{"formula": "cubic FeBaO3", "sg": "Pm-3m", "case": "no spin", "xc": "WC", "remark": "doubtful", "near-Fermi-level density of states (DOS, window half-width ≈ 0.4 eV) [states/eV per atom]": 1.268}
{"formula": "HfSnS4", "sg": "P-3m1", "case": "+2.4% biaxial strain in the (0001) plane, other dimensions held", "xc": "PBE0", "theoretical Eg (direct) [eV]": 3.281}
{"formula": "K3Ta2NbO9", "sg": "P-3m1", "xc": "HSE06@PBE", "theoretical Eg [eV]": 3.69}
{"formula": "zinc-blende CdS", "sg": "F-43m", "xc": "PBEsol", "volume [Å^3/atom]": 24.8, "measured": "volume 24.81 Å³/atom (diffraction)"}
{"formula": "GaAl7P8", "sg": "Pm", "case": "+2% uniaxial strain along [010]", "xc": "PBEsol", "mh* (harmonic average over directions) [m0]": 0.419, "strain energy [meV atom⁻¹]": 3.073, "tension-positive uniaxial stress [GPa]": 2.395}
{"formula": "LiGaAsCl", "sg": "I212121", "case": "+2% biaxial strain in the (010) plane", "xc": "PBE", "a-axis lattice constant [Å]": 6.080, "lattice parameter b [Å]": 5.916, "c-axis lattice parameter [Å]": 10.74, "mass density [g/cm³]": 3.216, "mean distance to the closest neighbouring atom [Å]": 2.429, "d_min(Ga–first shell) [Å]": 2.393}
{"formula": "H (hydrogen)", "sg": "Cmce", "xc": "GW (G₀W₀@PBE)", "theoretical Eg (direct) [eV]": 15.66, "measured": "H2 (solid, P63/mmc): optical gap 11.1 eV (solid hydrogen, absorption edge, approximate)"}
{"formula": "PdPtFe2", "sg": "Pmmm", "xc": "MACE-MPA-0 (machine-learned potential)", "E_f [eV/atom]": -0.15}
{"formula": "Na (elemental sodium)", "sg": "I4/mmm", "xc": "LDA", "bulk elastic modulus [GPa]": 9, "measured": "Na (phase not stated): bulk modulus 6.8 GPa (single crystal, 195 K, from single-crystal elastic constants)"}
{"formula": "PdPtSi", "sg": "F-43m", "xc": "PET-MAD-S 1.6 (machine-learned potential)", "E_f [eV/atom]": -0.73}
{"formula": "Cd3Pb3S2Se4", "sg": "P4mm", "xc": "PET-OMat-S (machine-learned potential)", "wavenumber of the lowest-lying optical phonon at the Brillouin zone centre (negative if imaginary) [1/cm]": -75.10}
{"formula": "ZnTe (zinc telluride)", "case": "2D form", "xc": "HSE06", "electron affinity [eV]": 3.71}
{"formula": "MnSe2 (manganese diselenide)", "sg": "Pa-3", "case": "+2% biaxial strain in the (001) plane", "xc": "PBEsol", "remark": "not the ground state", "volume [Å^3/atom]": 16.8}
{"formula": "L12 Ni3Pt", "sg": "Pm-3m", "xc": "AM05", "near-Fermi-level density of states (DOS, window half-width ≈ 0.2 eV) [states/eV per atom]": 1.736, "spin polarization ratio near the Fermi energy [%]": -56.53, "maximum spin magnetic moment on a single atom [μB]": 0.603}
{"formula": "Li2SbNbO6", "sg": "R-3", "xc": "PBEsol", "mh* (harmonic average over directions) [m0]": 2.176, "GH [GPa]": 99.87, "Hill-averaged Young's modulus [GPa]": 244.6, "C11 [GPa]": 271.3, "C12 [GPa]": 54.40}
{"formula": "C15 ZrV2", "sg": "Fd-3m", "xc": "PET-OMat-S (machine-learned potential)", "volume [Å^3/atom]": 16.5, "measured": "volume 17.23 Å³/atom (diffraction)"}
{"formula": "MoVN2", "sg": "P3m1", "xc": "SevenNet-l3i5 (machine-learned potential)", "C44 [GPa]": 104.0, "Hill-averaged Poisson ratio": 0.320, "aggregate compressional wave velocity VP [km s⁻¹]": 7.874, "transverse wave speed cT in a polycrystalline solid [km s⁻¹]": 4.050, "θD from the mean sound velocity [K]": 636.0}
{"formula": "AlGaInSb3", "sg": "P3m1", "xc": "r2SCAN+D3(BJ)", "volume [Å^3/atom]": 30.5}
{"formula": "PbSi5", "sg": "P3m1", "case": "+2.4% uniaxial strain along [0001], other dimensions held", "xc": "PBEsol", "mean distance to the closest neighbouring atom [Å]": 2.419, "d_min(Si–first shell) [Å]": 2.363, "longest center-to-vertex distance in the Si coordination polyhedron [Å]": 2.699}
{"formula": "WReS2Se2", "sg": "P-6m2", "case": "at 4 GPa", "xc": "LDA", "maximum spin magnetic moment on a single atom [μB]": 0.000, "spin polarization ratio near the Fermi energy [%]": 1.15}
{"formula": "In (indium metal)", "sg": "Pm-3m", "xc": "PBE", "volume [Å^3/atom]": 28.9, "measured": "In (I4/mmm): volume 25.49 Å³/atom (diffraction)"}
{"formula": "AlAg", "sg": "C2/m", "case": "-0.5% biaxial strain in the (100) plane", "xc": "PET-MAD-S 1.6 (machine-learned potential)", "volume [Å^3/atom]": 16.4, "measured": "unstrained AlAg (R-3m): volume 17.18 Å³/atom (diffraction)"}
{"formula": "AlCuNi", "sg": "P3m1", "xc": "EAM (force field)", "remark": "doubtful: it relaxed to a cell whose proportions differ from the given one's by over 8%", "wavenumber of the lowest-lying optical phonon at the Brillouin zone centre (negative if imaginary) [1/cm]": 83.74}
{"formula": "ordered W0.5Mo0.5N", "sg": "P-3m1", "xc": "PBEsol", "volume [Å^3/atom]": 9.9}
{"formula": "ordered Zn0.5Cd0.5CuF4", "sg": "Cmme", "xc": "r2SCANh", "magnetic moment [μB/atom]": 0.17}
{"formula": "CoCl2 (cobaltous chloride)", "sg": "C2/m", "xc": "optB86b-vdW", "maximum spin magnetic moment on a single atom [μB]": 2.471, "measured": "CoCl2 (rhombohedral, R-3m): ordered moment 3.1 μB (for Co, neutron diffraction)"}
{"formula": "InTe (indium(II) telluride)", "sg": "C2/m", "xc": "PBE+D3(BJ)", "mass density [g/cm³]": 6.595, "mean distance to the closest neighbouring atom [Å]": 2.880, "a-axis lattice constant [Å]": 12.39, "lattice parameter b [Å]": 4.456, "c-axis lattice parameter [Å]": 4.712, "angle between the a and c axes of the conventional cell [degrees]": 110.2, "measured": "InTe (I4/mcm): density 6.29 g/cm³ (298 K)"}
{"formula": "RhFe2TbGe2", "sg": "Cmmm", "xc": "PBE", "volume [Å^3/atom]": 15.8}
{"formula": "Pt3Ta2Se8", "sg": "Pbam", "case": "-2% biaxial strain in the (001) plane", "xc": "PBEsol", "a-axis lattice constant [Å]": 10.63, "lattice parameter b [Å]": 14.73, "c-axis lattice parameter [Å]": 3.573, "mass density [g/cm³]": 9.369, "mean distance to the closest neighbouring atom [Å]": 2.471, "d_min(Pt–first shell) [Å]": 2.416}
{"formula": "ordered HfGe0.5Si0.5O4", "sg": "I-4", "case": "+3% biaxial strain in the (110) plane, other dimensions held", "xc": "HSE06@PBE", "theoretical Eg (direct) [eV]": 6.032}
{"formula": "orthorhombic sodium borofluoride", "xc": "r²SCAN", "static k value": 4.1}
{"formula": "rock-salt magnesium monosulfide", "sg": "Fm-3m", "case": "+1.5% biaxial strain in the (111) plane", "xc": "PET-OMat-S (machine-learned potential)", "strain energy [meV atom⁻¹]": 3.913, "direction-averaged in-plane stress σip (positive for tension) [GPa]": 2.304}